Simulation summary

Within r2SCAN+rVV10, Zr<sub>4</sub>Cu<sub>2</sub>Si<sub>5</sub>S<sub>3</sub> (space group P4mm, #99) is found to have a volume per atom of 16.1 A^3/atom.

Na<sub>8</sub>HfO<sub>6</sub> (space group R-3, #148) was studied in r²SCAN, where its shear modulus of elasticity equals 37 GPa and its Young modulus equals 96 GPa.

Within r2SCAN, without spin-orbit coupling, averaged at 300 K, over all directions, Mg4Zn3O7 (space group I4/mmm) is found to have an avg. m<sub>h</sub>* of 1.05 m0.

The (001) surface of Co3B (space group I4/mcm) was studied in r²SCAN, where its specific surface energy equals 2.39 J/m².

Within r²SCAN, PdPt<sub>3</sub>Sc<sub>4</sub>O<sub>14</sub> (space group Pmna, #53) is found to have a volume per atom of 10.8 A^3/atom.

NaSr<sub>3</sub>SiS<sub>3</sub> (space group Pban, #50) was studied in r²SCAN, where its ρ<sub>calc</sub> equals 3.19 g/cm^3, its energy relative to competing phases equals 31 meV per atom and its atomisation energy per atom equals 4.33 eV/atom.

K<sub>2</sub>Na<sub>12</sub>Li (space group P4<sub>2</sub>/mnm, #136) was studied in r²SCAN, where its net magnetization equals 0.00 Bohr magnetons per atom.

Within r2SCAN+rVV10, the (100) surface of Bi2SeS2 (space group Pnma) is found to have an E<sub>vac</sub> − E<sub>VBM</sub> of 5.62 eV.

In the lab, MnO (Fm-3m) shows a band gap of 4.13 eV (powder, UV-vis spectroscopy). wurtzite manganous oxide (space group P6<sub>3</sub>mc, #186) was studied in r2SCAN+U, where its calculated band gap equals 1.08 eV.

Rb<sub>2</sub>MgAlGe<sub>2</sub> (space group Pmma, #51) was studied in r²SCAN, where its volume per atom equals 33.0 A^3/atom.

Within r²SCAN, Pt<sub>2</sub>CuSi (space group Pnma, #62) is found to have a calculated band gap of 0.00 eV.

Within QSGW, Li2CdGeO4 (space group I-42m) is found to have a calculated band gap of 6.26 eV.